DFT results

Calculations on PbRuO<sub>3</sub> in Pm-3m with r2SCAN yield an average DOS within approximately ±0.2 eV of the Fermi level of 0.270 states/eV per atom, a degree of spin polarisation around E<sub>F</sub> of -48.10 % and a maximum local spin moment of 1.517 μB.
With HSE03, we obtain for In<sub>5</sub>AlP<sub>5</sub>As in P3m1 (+1.6% uniaxial strain parallel to [1-100]) a calculated smallest direct gap of 1.061 eV.
With PET-MAD-S 1.6 (machine-learned potential), we obtain for Ga<sub>2</sub>AlN<sub>3</sub> in P3m1 (biaxial ε<sub>∥</sub> = -0.8%, (10-10) plane) a volume of 10.9 A^3/atom.
Calculations on SnSi2O6 in C222 with PBEsol yield a calculated band-gap energy of 3.14 eV.
With PBEsol, we obtain for LaYCu<sub>2</sub>Sb<sub>4</sub> in P4mm (-2.4% uniaxial strain parallel to [100]) a calculated band-gap energy of 0.00 eV.
With PBE, we obtain for BaSnTi<sub>2</sub>O<sub>6</sub> in P4/mmm a volume of 12.7 A^3/atom.
Calculations on CaPb2Zr3O9 in P4mm with MACE-MPA-0+D3(BJ) (machine-learned potential) yield a ΔE<sub>f</sub> of -2.87 eV per atom.
With LDA, we obtain for MnFePtCo<sub>5</sub> in Pmmm (-1.2% uniaxial strain parallel to [001]) an average DOS within approximately ±0.2 eV of the Fermi level of 1.784 states/eV per atom, a degree of spin polarisation around E<sub>F</sub> of 21.12 % and a maximum local spin moment of 2.361 μB.
With r2SCAN, we obtain for Hg2GeSe4 in Fmm2 (remark: doubtful: it includes the strain energy of another functional's geometry) an energy difference ΔE with respect to the I-4 ordered configuration of 6.490 meV/atom.
With PBE+D3(BJ), we obtain for BiSb3Te6 in Pm (-1% uniaxial strain along [010]) a strain energy per atom of 0.517 meV/atom and a stress along the uniaxial loading direction (positive for tension) of -0.509 GPa.
With PBE, we obtain for GaPb in P6<sub>3</sub>/mmc a calculated band-gap energy of 0.00 eV.
Calculations on PdIrGe in P6<sub>3</sub>/mmc with PBEsol yield an average DOS within approximately ±0.2 eV of the Fermi level of 0.542 states/eV per atom.
Calculations on MgCu4O5 in R-3m with MACE-MPA-0 (machine-learned potential) yield a volume of 9.6 A^3/atom.
With GW (G0W0@PBE), we obtain for B3 aluminium antimonide (+3% uniaxial strain parallel to [001]) a calculated band-gap energy of 1.56 eV. Experiment gives unstrained AlSb (F-43m) a band gap of 1.62 eV (300 K).
Calculations on cubic perovskite caesium cadmium fluoride (+2% axial strain along [110] at fixed cross-section) with PBEsol yield a lowest ω<sub>opt</sub>(Γ) (< 0 if imaginary) of 69.78 cm⁻¹.
Calculations on K<sub>2</sub>TiWO<sub>6</sub> in Amm2 with SevenNet-0 (machine-learned potential) yield a volume of 12.9 A^3/atom.
Calculations on perovskite-type rubidium niobate in Amm2 (under biaxial strain of -4.5% in the (001) plane, other dimensions fixed) with HSE06 yield a calculated band-gap energy of 3.40 eV.
With r2SCAN, we obtain for a 2D form of CoNiBr<sub>4</sub> (biaxially strained in plane by +2.25%) an electron affinity χ of 5.30 eV.
With HSE06, we obtain for Na2CaZrO4 in C2/m a calculated band-gap energy of 5.27 eV.
With HSE06@PBE, we obtain for Zr<sub>7</sub>P<sub>4</sub>O<sub>8</sub> in P-1 (+1.5% axial strain along [010] at fixed cross-section) a calculated band-gap energy of 1.38 eV.
Calculations on tetragonal tungstic oxide in P4/nmm (biaxial ε<sub>∥</sub> = -2%, (001) plane) with PBEsol yield a lowest ω<sub>opt</sub>(Γ) (< 0 if imaginary) of -128.6 cm⁻¹.
With PBE+U, we obtain for Heusler YCu2In in Fm-3m a volume of 18.4 A^3/atom. Experimentally, it has a volume of 17.98 Å³/atom (diffraction).
With AM05, we obtain for V<sub>3</sub>O<sub>4</sub> in Fd-3m (under biaxial strain of +2.4% in the (001) plane, other dimensions fixed) an average DOS within approximately ±0.4 eV of the Fermi level of 0.857 states/eV per atom, a degree of spin polarisation around E<sub>F</sub> of 65.59 % and a maximum local spin moment of 2.204 μB.
Calculations on Rb<sub>2</sub>Ca<sub>2</sub>AsSb in P4mm (biaxial ε<sub>∥</sub> = +1.5%, (001) plane) with PBEsol yield a calculated smallest direct gap of 1.469 eV.
With PBE, we obtain for fcc platinum an average DOS within approximately ±0.2 eV of the Fermi level of 1.881 states/eV per atom, an average Fermi velocity of 4.051 10⁵ m/s, a G<sub>H</sub> of 55.56 GPa, a Hill-averaged Young's modulus of 155.2 GPa, an elastic tensor component C<sub>12</sub> of 220.4 GPa and an elastic tensor component C<sub>44</sub> of 65.23 GPa. In experiments on Pt (Fm-3m), the shear modulus is 62 GPa, the Young's modulus is 167 GPa (thin rod), the C12 is 250.7 GPa (fcc, 298 K) and the C44 is 76.5 GPa (single crystal, 300 K).
With PBE, we obtain for Ba<sub>2</sub>TiSnO<sub>6</sub> in P4/mmm an a-axis length of 5.803 Å, a c-axis length of 4.126 Å, a theoretical density of 6.421 g cm⁻³, a mean nearest-neighbor separation of 2.197 Å, a distance from tin to the closest atom in its first coordination shell of 2.063 Å and a longest Sn–X distance (X = first-shell neighbor) of 2.108 Å.
Calculations on Ga4AsSb3 in P3m1 with PET-MAD-S 1.6 (machine-learned potential) yield a volume of 27.4 A^3/atom.
With WC, we obtain for FePdNi2 in R3m a calculated band-gap energy of 0.00 eV.
Calculations on 3C-SiC in F-43m (+0.75% biaxial strain in the (110) plane) with PBEsol yield a calculated band-gap energy of 1.19 eV. Experimentally, unstrained SiC (3C, F-43m) has a band gap of 2.39 eV.
With LDA, we obtain for Mg<sub>2</sub>SbS<sub>2</sub> in P6<sub>3</sub>/mmc (remark: doubtful) an average DOS within approximately ±0.2 eV of the Fermi level of 0.835 states/eV per atom.
Calculations on K3CrF7 in P4/mbm (no spin) with vdW-DF2 yield a total energy with respect to the ferromagnetically initialized calculation of 1132 meV per Cr atom.
Calculations on TaVS5 in Pmm2 with PBE (remark: doubtful) yield a directionally averaged hole effective mass (harmonic mean) of 2.189 m_e.